Simulation summary

Within HSE06 hybrid DFT, Se1 Sr4 Te3 (space group Cmmm) is found to have a calculated Eg (direct) of 2.407 eV. Within evGW@r2SCAN, In6AlAs7 (space group R3m) is found to have a calculated Eg (direct) of 0.659 eV. MgGa2O4 (space group Pnma) was studied in HSE06 hybrid DFT, where its calculated Eg (direct) equals 4.931 eV. Hf1 Pb1 S3 (space group R3c) was studied in AM05, where its calculated Eg (direct) equals 1.355 eV. Within HLE16, Zr3Pd4As4 (space group I-42m) is found to have a calculated Eg (direct) of 0.778 eV. Within HSEsol, corundum-type Mg4Ta2O9 (+1% equibiaxial strain in (11-20)) is found to have a calculated Eg (direct) of 5.843 eV. Within rVV10, S7 Se1 Sn2 Ti2 (space group P3m1) (remark: doubtful: the gap is so narrow that the bands may be crossed or inverted) is found to have a calculated Eg (direct) of 0.116 eV. K2NiF4-type Ca2SiO4 (at 8 GPa) was studied in HSE06 hybrid DFT, where its calculated Eg (direct) equals 6.984 eV and its hole effective mass (harmonic mean over directions) equals 1.051 m_e. Al2 S1 Te2 (space group Imm2) was studied in OFR2, where its calculated Eg (direct) equals 2.494 eV. Within HSE06 hybrid DFT, CdTiCl6 (space group R-3) is found to have a calculated Eg (direct) of 3.084 eV and a median energy of optical transitions of 6.827 eV. C7H7IN2O (space group P-1) (at 2 GPa) was studied in HSE06+D3, where its calculated Eg (direct) equals 4.677 eV. Within HSEsol, Au1 I4 Tl1 (space group C2/m) (at 2 GPa) is found to have a calculated Eg (direct) of 0.750 eV and a median energy of optical transitions of 2.424 eV. r-BN (space group R3m) (at 1.5 GPa) was studied in r2SCAN meta-GGA, where its calculated Eg (direct) equals 5.358 eV. Experimentally, BN (hexagonal (layered), P63/mmc) has a smallest direct gap of 6.42 eV (film, 300 K, photocurrent excitation spectroscopy). Within RS-DDH, beta-TeO2 (space group Pbca) (-3% equibiaxial strain in (001)) is found to have a calculated Eg (direct) of 3.747 eV. In experiments on unstrained TeO2 (Pbca), the optical gap is 3.7 eV (optical absorption). Within r2SCAN+rVV10, stannite-type Cu2ZnGeSe4 (+3% axial strain in the [110] direction) (remark: doubtful: the gap is so narrow that the bands may be crossed or inverted) is found to have a calculated Eg (direct) of 0.025 eV. Experiment gives unstrained Cu2ZnGeSe4 (I-4) a band gap of 1.38 eV (powder, diffuse reflectance). Within DD-r2SCANH, C16H10ZnN4S4 (space group C2) (+2% biaxial strain in (010), no Poisson relaxation) is found to have a calculated Eg (direct) of 4.999 eV. B1 F5 Sr1 (space group Pmn2_1) was studied in HSE06 hybrid DFT, where its calculated Eg (direct) equals 10.10 eV and its median energy of optical transitions equals 19.93 eV. H6 Na1 Pb1 Rh1 (space group F-43m) was studied in BEEF-vdW, where its calculated Eg (direct) equals 2.119 eV. C32H16O6 (space group P2_1/c) was studied in HSE06+D3(BJ) (remark: doubtful: the cell isn't fully relaxed), where its calculated Eg (direct) equals 1.566 eV. Within HSE06 hybrid DFT, Au1 B1 Ge1 S4 (space group I-4) is found to have a calculated Eg (direct) of 2.622 eV and a hole effective mass (harmonic mean over directions) of 1.224 m_e. Bi4 Ge3 O12 (space group I4/mmm) (+4.5% axial strain in the [110] direction) was studied in TASK, where its calculated Eg (direct) equals 3.031 eV. Experiment gives unstrained Bi4 Ge3 O12 (eulytite, I-43d) a band gap of 4.1 eV (298 K, approximate). C6H12N3OP (space group R3m) (at 4 GPa) was studied in HSE06+D3, where its calculated Eg (direct) equals 5.648 eV and its hole effective mass (harmonic mean over directions) equals 1.779 m_e. Within r2SCANh, Ag2 S4 Si1 Zn1 (space group Pc) (at 3 GPa) is found to have a calculated Eg (direct) of 3.151 eV. Experimentally, Ag2 S4 Si1 Zn1 (Pc) at ambient pressure has an optical gap of 3.28 eV. Within r2SCAN+rVV10, C12H12CrO6 (space group R3) is found to have a calculated Eg (direct) of 3.559 eV.